compound & symmetry & theory & compression modulus [GPa] & experiment \\
\hline
Ti4CN3 & #12 & MACE-MPA-0 (machine-learned potential) & 271 & - \\
BaCd2P2 & #164 & PBE & 51 & - \\
WSiC2 & #156 & PBE & 224 & - \\
In6P2AsSb3 & #25 & PBEsol & 51 & - \\
IrCo2RuSi4 & #6 & MACE-MPA-0 (machine-learned potential) & 186 & - \\
BaNbPO2 & #123 & r²SCAN & 133 & - \\
Ta2NbC3 & I4/mmm & PBEsol & 337 & - \\
NbWS4 & #187 & rVV10 & 57 & - \\
SnGe3Te4 & #12 & MACE-MPA-0 (machine-learned potential) & 45 & SnGe3Te4 (alloy, R3m): bulk modulus = 34 GPa (resonant ultrasound spectroscopy at room temperature) \\
Mn2Ni4CdGa & #166 & MACE-MPA-0 (machine-learned potential) & 137 & - \\
SrCaTe2 & #123 & PET-OMat-S (machine-learned potential) & 36 & - \\
Co2PtNi & #47 & EAM (force field) & 191 & - \\
CaZn2PSb & #47 & PET-MAD-S 1.6 (machine-learned potential) & 56 & - \\
LiInTe2 & #160 & PET-OMat-S (machine-learned potential) & 20 & - \\
V6SnSb & #200 & PBE & 169 & - \\
ScInGaN3 & #15 & PBE & 181 & - \\
WNi & #123 & PET-OMat-S (machine-learned potential) & 242 & - \\
IrCoSi2 & Pmn21 & PET-OMat-S (machine-learned potential) & 196 & - \\
RbLaOSe & Pmm2 & PBE & 30 & - \\
VNb2GeSi5 & #107 & PET-OMat-S (machine-learned potential) & 152 & - \\
ScInN2 & R-3m & PBE & 179 & - \\
BaSnP2O8 & P-3m1 & PET-OMat-S (machine-learned potential) & 68 & - \\
La2WS6 & R-3 & optB88-vdW & 61 & - \\
Li2CaSrH6 & #123 & PBEsol & 48 & - \\